Simulation summary

beta-GaS (P63/mmc); HSE06+D3; calculated band gap: 2.55 eV; vs experiment: band gap = 2.52 eV (layered hexagonal, photoconductivity spectroscopy)
Ti4InC2Se (P-6m2); r2SCAN; formation energy: -1.04 eV per atom
HfTiSi (P-62m); r2SCAN; volume: 17.1 Å³ per atom
Pt2NiGa (P4/mmm); PBEsol+DMFT; calculated band gap: 0.00 eV
CNH6F (R3m), +1% biaxial strain in the (0001) plane; LDA; volume: 7.6 Å³ per atom
SnPtS2Te2 (P3m1), +2% biaxial strain in the (0001) plane, other dimensions held; rVV10 (remark: doubtful: it relaxed to a cell whose proportions differ from the given one's by over 8%; without LO-TO splitting); highest zone-center phonon: 242 cm⁻¹
CaCu3B (P4mm), on the lattice of CaPd3B; HSE06; density of states within about 0.2 eV of the Fermi level: 0.262 states/eV per atom
YInCO (R-3m); r2SCAN (remark: doubtful); static dielectric constant: 20.4
MoCo3 (Pmmn); SevenNet-0 (machine-learned potential); volume: 11.6 Å³ per atom; vs experiment: MoCo3 (P63/mmc): volume = 11.69 Å³/atom (diffraction)
AlGaAs2O8 (I-4m2); r2SCAN+D3(BJ); formation energy: -1.74 eV per atom
K2AgIrH6 (P-3m1); TPSS; calculated smallest direct gap: 3.054 eV
ScIr3B2 (P6/mmm); AM05; volume: 12.7 Å³ per atom
YV2Ge2 (I4/mmm); LDA (remark: without LO-TO splitting); highest zone-center phonon: 307 cm⁻¹
NbRu5Si4 (P4/mmm); rMS-RPBEl; formation energy: -0.63 eV per atom
CaZnCdGaAl (C2); LDA; density of states within about 0.4 eV of the Fermi level: 0.331 states/eV per atom
SrBeSbH (P3m1), -3% uniaxial strain along [0001]; r2SCAN; energy relative to the unstrained cell: 4.355 meV/atom; uniaxial stress, positive in tension: -2.421 GPa
Sc6CoNi3Zn2 (I4mm), +0.8% biaxial strain in the (001) plane; r2SCAN; strain normal to the (001) plane: -0.658 %
BaSiO3 (R-3m), -4.5% uniaxial strain along [1-100]; M05-2X; calculated smallest direct gap: 9.537 eV
Nb3Ni (Pm-3n); HSE06 (remark: doubtful: it includes the strain energy of another functional's geometry); formation energy: -0.05 eV per atom
CaNiSi (P4/nmm); LDA; density of states within about 0.2 eV of the Fermi level: 0.643 states/eV per atom
CsPd2H (Fd-3m); MACE-MPA-0 (machine-learned potential); volume: 19.3 Å³ per atom
Hf2VIn (P4/mmm); PET-OMat-S (machine-learned potential) (remark: without LO-TO splitting); highest zone-center phonon: 188 cm⁻¹
NbB2 (I4_1/amd); r2SCAN; density of states within about 0.2 eV of the Fermi level: 0.320 states/eV per atom; Drude plasma energy (mean over directions): 8.229 eV; Drude plasma energy (in the basal plane): 8.357 eV; Drude plasma energy (along c): 7.965 eV; resistivity times mean free path, ρλ (mean over directions): 6.318 10⁻¹⁶ Ω m²; resistivity times mean free path, ρλ (in the basal plane): 6.135 10⁻¹⁶ Ω m²
RbNbS3 (Cmc2_1); PET-OMat-S (machine-learned potential) (remark: without LO-TO splitting); highest zone-center phonon: 442 cm⁻¹
Sr2InO3F (P4/nmm), on the lattice of Ba2InO3F; HSE06; calculated smallest direct gap: 4.027 eV
SrTiP2O8 (C2/m); r2SCAN; formation energy: -2.95 eV per atom
KCuF2 (R-3m); PBEsol; elastic constant C33: 73.31 GPa; elastic constant C44: 4.50 GPa; Poisson's ratio (Hill average): 0.401; longitudinal speed of sound in a polycrystal: 3.200 km/s; transverse speed of sound in a polycrystal: 1.300 km/s; elastic Debye temperature: 161.0 K
In4Sb3P (P-43m); PBEsol; calculated band gap: 0.00 eV
CaPtSi2 (P6_3/mmc); MACE-MPA-0 (machine-learned potential) (remark: without LO-TO splitting); highest zone-center phonon: 300 cm⁻¹
Al5N2As3 (Imm2); r2SCAN; density: 3.823 g/cm³; mean distance to the nearest neighbour: 2.084 Å; lattice constant a: 3.625 Å; lattice constant b: 18.25 Å; lattice constant c: 5.089 Å; mean distance from the Al site to its first shell of neighbours: 1.985 Å
2H-MoTe2 (P63/mmc), at 1 GPa; HSE06; calculated band gap: 1.11 eV; vs experiment: MoTe2 (2H, P63/mmc) at ambient pressure: band gap = 0.88 eV (300 K, infrared measurement at ambient conditions)
NaHS (P2_1/m); GW (G₀W₀@r2SCAN); calculated smallest direct gap: 5.743 eV